Simulation summary

Mg6TiO8 (Fm-3m) was studied in DFT-LDA, where its V/N equals 9.7 A^3/atom.

HfV2SiC4 (P3m1) (at 4 GPa) was studied in PET-OMAD-S (machine-learned potential), where its V/N equals 11.6 A^3/atom.

HgAsSb (P3m1) (+1% biaxial strain parallel to (0001)) was studied in mBEEF, where its V/N equals 26.1 A^3/atom.

When Nb4O5 (P42/nmc) is measured, the volume is 11.83 Å³/atom (diffraction). Within PET-OMat-S (machine-learned potential), Nb4O5 (P42/nmc) is found to have a V/N of 12.3 A^3/atom.

Ga4TiO8 (C2/m) was studied in GFN1-xTB (tight binding) (remark: doubtful: it relaxed to a cell whose proportions differ from the given one's by over 8%), where its V/N equals 11.5 A^3/atom.

InGa2Al3Sb6 (R3) was studied in PET-MAD-S 1.6+D3(BJ) (machine-learned potential), where its V/N equals 29.7 A^3/atom.

Ta5Ir4Pd (P4/mmm) was studied in optPBE-vdW, where its V/N equals 16.3 A^3/atom.

SnPb2Se3 (P-3m1) was studied in DFT (PBEsol), where its V/N equals 27.7 A^3/atom.